Computed values

Task: estimate the DFT (r2SCAN) result for the neutral point defect V_Ta in Hf₂Ta₂C₃N (space group No. 47) (32-atom cell).
Answer: density of states within about 0.4 eV of the Fermi level 0.206 states/eV per atom

Task: estimate the PBEsol+DMFT result for the point defect Hg_Al (site 2 of 6) in CoNi₃Cu₂Al₆ (space group No. 99) (8.33% Hg).
Answer: largest lasting moment of a d shell in the paramagnet 0.245 μB and largest instantaneous moment of a d shell 1.345 μB

Q: What does DFT (r2SCAN) give for RuCu₃Al₆ (space group No. 156)?
A: The lattice constant a is 4.124 Å and the lattice constant c is 10.08 Å.

Q: What does PBEsol+D3 give for cubic BaF2 (space group Fm-3m)?
A: The volume is 19.2 Å³ per atom.
Measurements on it find a volume of 19.86 Å³/atom (diffraction).

Task: estimate the DFT (r2SCAN) result for the (001) surface of Mn₅Ga₆ (space group No. 71) (5.9 Å film).
Answer: work function 4.36 eV

Q: What does DFT (r2SCAN) give for a (11-20) thin film of Ti₂O₃ (titanium(III) oxide) (about 8 Å thick, with S for the outermost O)?
A: The work function is 5.08 eV.

Task: estimate the r2SCAN+rVV10 result for a neutral Mn-on-Ga antisite in Ti2MnRh2CuGa2 (space group P-4m2) (32-atom cell, from the pure elements).
Answer: formation energy 1.12 eV

Task: estimate the PET-OMat-S (machine-learned potential) result for Ti2ZnGe3 (space group Amm2).
Answer: lowest optical phonon at the zone centre (negative if imaginary) 85.40 cm⁻¹

Q: What does DFT (PBEsol) give for the (100) surface of In₂GaAl₂As₅ (space group No. 5) (18.5 Å film)?
A: The surface energy is 0.91 J/m².

Q: What does MACE-MPA-0 (machine-learned potential) give for the point defect Cr_V (5-fold site) in Ti₂V₃C₄ (space group No. 12) (1 in 9)?
A: The substitution energy is 0.71 eV.

Q: What does PET-OMat-S (machine-learned potential) give for the point defect Mn_Nb (site 2 of 2) in Al₄Nb₃C₆ (space group No. 166) (1 in 12)?
A: The substitution energy is 2.16 eV.

Q: What does hybrid DFT (HSE06) give for a (110) thin film of VNi₅ (about 9 Å thick ({311} on the underlying cubic axes))?
A: The density of states within about 0.2 eV of the Fermi level is 0.497 states/eV per atom.

Q: What does DFT (r2SCAN) give for the point defect N_O in RaPdO₂ (space group No. 63) (1 in 16)?
A: The net spin moment of the cell is 1 μB and the largest spin moment on one atom is 0.552 μB.

Task: estimate the DFT (r2SCAN) result for the (110) surface of NbNiAl₂ (space group No. 123) (4.0 Å film).
Answer: surface energy 1.88 J/m²

Q: What does MACE-MPA-0 (machine-learned potential) give for Ba5Ta3NbO15 (space group P3m1)?
A: The bulk modulus is 114 GPa.

Q: What does DFT (r2SCAN) give for the (110) surface of ZrV₂Ru₃ (space group No. 123) (4.2 Å film)?
A: The mean distance to the nearest neighbour is 2.496 Å, the distance between the film's outermost nuclei is 2.435 Å and the shortest distance between two atoms is 2.399 Å.